We ran DFT (PBEsol) on Co3Si (space group Pm-3m, cubic) and found that its theoretical energy gap is 0.00 eV. Experimentally, Co3Si (phase not stated) has a band gap of 0 eV (metallic, no gap). When a 2D sheet of VSn2Se6 (space group C2/m, monoclinic) (number of layers: 2) is calculated with HSE06+D3(BJ) (remark: doubtful: the cells may differ in a second way, such as a distortion that only some of them made, so their differences needn't come from the stated change), the theoretical energy gap is 0.28 eV. When the (001) surface of Tl2RuCl2Br4 (space group C2/m) (5.8 Å film) is calculated with HSE06 hybrid DFT, the theoretical energy gap is 1.42 eV. When the (11-20) surface of Ta7Mo (space group R-3m) (9.2 Å film) is calculated with HSE06 hybrid DFT, the theoretical energy gap is 0.00 eV. We ran BLYP on the (11-20) surface of Na4AgCl5 (space group R-3m) (4.0 Å film) and found that its theoretical energy gap is 3.31 eV. We ran r2SCAN meta-GGA on a (100) slab of In3Ga2As5 (space group C2, monoclinic) (9.4-Å-thick slab) (remark: doubtful: the cells may differ in a second way, such as a distortion that only some of them made, so their differences needn't come from the stated change) and found that its theoretical energy gap is 0.94 eV. We ran optPBE-vdW on ScPdCuNi3 (space group R3m, rhombohedral) and found that its theoretical energy gap is 0.00 eV. When Ba4Mg3 (space group I4/mmm) is calculated with v2-sregTM, the theoretical energy gap is 0.00 eV. We ran mBJ on chalcopyrite copper gallium disulfide and found that its theoretical energy gap is 1.62 eV. As measured, it has a band gap of 2.43 eV (chalcopyrite). We ran HSE06 hybrid DFT on a (101) slab of Hf5TiRh4 (space group P4/mmm, tetragonal) (9.6-Å-thick slab) and found that its theoretical energy gap is 0.00 eV. We ran r2SCAN meta-GGA on Sr2PdO4 (space group Pbam) and found that its theoretical energy gap is 0.85 eV. When Mg3HgSe4 (space group P-43m, cubic) is calculated with PBE0, the theoretical energy gap is 2.93 eV. We ran HISS on the (110) surface of SrHN (space group I4mm) (7.9 Å film) (remark: doubtful: the cell's symmetry or starting geometry may have kept it from a lower structure) and found that its theoretical energy gap is 2.06 eV. We ran HSE06 hybrid DFT on the (010) surface of MgLa2Pt2Al3 (space group Cm) (6.5 Å film) and found that its theoretical energy gap is 0.00 eV. When a (001) slab of zirconium(IV) sulfide (space group Fd-3m, cubic) (12.9-Å-thick slab) is calculated with HSE06 hybrid DFT, the theoretical energy gap is 1.35 eV. As measured, bulk ZrS2 (P-3m1) has a band gap of 1.82 eV. We ran HSE12s on Co8Fe5RuNi2 (space group Fmm2, orthorhombic) and found that its theoretical energy gap is 0.00 eV.